Simulation summary

Crystal & Space group & System & experiment & Theory & Remark & Top optical phonon [cm⁻¹] \\
\hline
CaCu$_2$Si$_2$ & I4/mmm & at 8 GPa & - & DFT (LDA) & without LO-TO splitting & 470 \\
hafnium orthosilicate & Cmmm & -3% biaxial strain in the (001) plane & unstrained HfSiO4 (I41/amd): highest zone-centre phonon = 1018 cm⁻¹ (Raman spectroscopy) & optB88-vdW & without LO-TO splitting & 929 \\
NbSe$_4$W & P-6m2 & -3.6% biaxial strain in the (0001) plane, other dimensions held & - & PBE+D3(BJ) & without LO-TO splitting & 334 \\
vanadium disulfide & - & freestanding sheet, +1% biaxial strain in its plane & - & DFT-r2SCAN & without LO-TO splitting & 436 \\
HgPbS$_2$ & P3m1 & - & - & rVV10 & without LO-TO splitting & 255 \\
HfZrN2 & P4/mmm & -1% uniaxial strain along [100] & - & DFT-r2SCAN & without LO-TO splitting & 528 \\
barium disilicide & P4$_1$32 & on the lattice of SrSi2 & BaSi2 (orthorhombic, Pnma): highest zone-centre phonon = 486 cm⁻¹ (film, Raman microscopy) & DFT-PBE & without LO-TO splitting & 405 \\
perovskite cesium cadmium fluoride & - & +2% biaxial strain in the (001) plane, other dimensions held & - & DFT-r2SCAN & without LO-TO splitting & 379 \\
hcp Au & P63/mmc & -1.6% biaxial strain in the (11-20) plane & - & PBE+D3 & without LO-TO splitting & 157 \\
AlGaNi$_2$ & Fm-3m & - & - & PET-OMat-S (machine-learned potential) & without LO-TO splitting & 296 \\
Cl$_2$MnN$_2$Pr$_2$ & I4/mmm & - & - & MACE-MPA-0 (machine-learned potential) & without LO-TO splitting & 563 \\
1T-niobium disulphide & - & - & NbS2 (3-layer polytype, R3m): highest zone-centre phonon = 450 cm⁻¹ (Raman spectroscopy) & PBE+D3(BJ) & without LO-TO splitting & 406 \\
NaCl-type indium monotelluride & - & - & - & SevenNet-0 (machine-learned potential) & without LO-TO splitting & 51 \\
Co$_2$NiSi$_6$ & I4/mmm & -1% uniaxial strain along [100] & - & MACE-MPA-0 (machine-learned potential) & without LO-TO splitting & 367 \\
beta-tin Ge & I41/amd & - & Ge (diamond cubic, Fd-3m): highest zone-centre phonon = 300.5 cm⁻¹ (300 K, micro-Raman spectroscopy) & DFT-PBE & without LO-TO splitting & 163 \\
rubidium hexafluoroarsenate & R-3 & - & - & DFT-PBEsol & without LO-TO splitting & 654 \\
argutite (germania) & - & at 12 GPa & GeO2 (rutile, P42/mnm) at ambient pressure: highest zone-centre phonon = 870 cm⁻¹ (single crystal, B2g, Raman) & PBEsol+D3(BJ) & without LO-TO splitting & 913 \\
AlVO4 & I-4m2 & - & - & DFT-PBE & without LO-TO splitting & 714 \\
Al$_4$LuO$_8$Sc & C2/m & - & - & PET-OMat-S (machine-learned potential) & without LO-TO splitting & 639 \\
Nb2CGa MAX phase & P63/mmc & - & - & DFT-PBEsol & without LO-TO splitting & 657 \\
AlPO4 & I-4 & - & - & MACE-MPA-0 (machine-learned potential) & without LO-TO splitting & 1085 \\
CuIr & P-6m2 & - & - & DFT-PBEsol & without LO-TO splitting & 249 \\
GeSi & P3m1 & -1.5% uniaxial strain along [1-100], other dimensions held & Si0.5Ge0.5 (diamond-type random alloy, Fd-3m): highest zone-centre phonon = 490 cm⁻¹ (film, 300 K, Raman scattering) & PET-OMAD-S (machine-learned potential) & without LO-TO splitting & 465 \\
gadolinium mononitride & Fm-3m & +1% biaxial strain in the (110) plane & - & PET-OMat-S (machine-learned potential) & without LO-TO splitting & 80 \\